{"formula": "4H-Cu", "xc": "PBEsol", "average volume per atom [A^3/atom]": 11.3, "measured": "Cu (Fm-3m): volume = 11.83 Å³/atom (diffraction)"}
{"formula": "HfCrSb2", "sg": "P-3m1", "case": "+2% biaxial strain in the (0001) plane, other dimensions held", "xc": "LDA", "DOS within ~0.4 eV of E_F [states/eV per atom]": 0.597, "maximum local spin moment [Bohr magnetons]": 2.946, "energy relative to the unstrained structure [meV atom⁻¹]": 11.56, "mean biaxial stress (tension positive) [GPa]": 4.131}
{"formula": "CdZn5O6", "sg": "P3m1", "case": "-1% biaxial strain in the (0001) plane", "xc": "MACE-MPA-0 (machine-learned potential)", "energy relative to the unstrained structure [meV atom⁻¹]": 1.497, "mean biaxial stress (tension positive) [GPa]": -1.854}
{"formula": "CrFePtNi", "sg": "Pmm2", "case": "+1.5% biaxial strain in the (100) plane", "xc": "MACE-MPA-0 (machine-learned potential)", "average volume per atom [A^3/atom]": 13.1}
{"formula": "TiSnS4", "sg": "P-3m1", "case": "+0.8% biaxial strain in the (0001) plane", "xc": "PBEsol0", "calculated minimum direct band gap [eV]": 1.863}
{"formula": "ScSbGe2Te2", "sg": "P4mm", "case": "-0.5% biaxial strain in the (001) plane", "xc": "PET-MAD-S 1.6 (machine-learned potential)", "energy relative to the unstrained structure [meV atom⁻¹]": 0.285, "mean biaxial stress (tension positive) [GPa]": -0.380}
{"formula": "Ta2VMoP4", "sg": "Pm", "xc": "PBE", "mean bond length between the V site and its 6 nearest neighbours [angstrom]": 2.499}
{"formula": "CdMnS2", "sg": "R3m", "xc": "PBEsol", "remark": "not the ground state", "maximum local spin moment [Bohr magnetons]": 4.079, "E − E(Cm) [meV atom⁻¹]": 14.16}
{"formula": "Ag3Cd", "sg": "P63/mmc", "case": "-1% uniaxial strain along [11-20]", "xc": "PET-OMat-S (machine-learned potential)", "energy relative to the unstrained structure [meV atom⁻¹]": 0.312, "tension-positive uniaxial stress [GPa]": -0.571}
{"formula": "ordered Ti0.5Zr0.5N", "sg": "P4/mmm", "case": "at 4 GPa", "xc": "PBE", "lattice parameter a [angstrom]": 3.134, "c-axis lattice parameter [angstrom]": 4.420, "mass per unit volume [g/cm^3]": 6.392, "⟨d_NN⟩ [angstrom]": 2.210, "minimum distance from N to its nearest neighbors [angstrom]": 2.210, "longest N–X distance (X = first-shell neighbor) [angstrom]": 2.216}
{"formula": "bcc Fe", "sg": "Im-3m", "xc": "WC", "average volume per atom [A^3/atom]": 10.9, "measured": "volume = 11.70 Å³/atom (8 K, diffraction)"}
{"formula": "monoclinic HfO2", "sg": "P21/c", "case": "+2.4% uniaxial strain along [010], other dimensions held", "xc": "PBEsol", "calculated minimum direct band gap [eV]": 3.963, "measured": "unstrained HfO2 (monoclinic, P21/c): smallest direct gap = 5.61 eV (powder, 300 K, diffuse reflectance)"}
{"formula": "sulvanite-type Cu3TaSe4", "sg": "P-43m", "case": "+1.6% uniaxial strain along [111]", "xc": "PBEsol", "average volume per atom [A^3/atom]": 22.0}
{"formula": "TiS2", "case": "sheet", "xc": "PBE", "⟨d_NN⟩ [angstrom]": 2.429, "thickness d from the bottommost to the topmost atom [angstrom]": 2.840, "lattice parameter a [angstrom]": 3.413, "mean bond length between the Ti site and its 6 nearest neighbours [angstrom]": 2.429}
{"formula": "La3AgSiS7", "sg": "P63", "xc": "PBE", "lattice parameter a [angstrom]": 10.49, "c-axis lattice parameter [angstrom]": 5.835, "mass per unit volume [g/cm^3]": 4.641, "⟨d_NN⟩ [angstrom]": 2.440, "minimum distance from La to its nearest neighbors [angstrom]": 2.926, "longest La–X distance (X = first-shell neighbor) [angstrom]": 3.734, "measured": "a = 10.39 Å (hexagonal)"}
{"formula": "NiCoSi2", "sg": "P4/mmm", "xc": "PBE", "DOS within ~0.2 eV of E_F [states/eV per atom]": 0.569, "average band velocity magnitude at E_F [10⁵ m/s]": 4.024}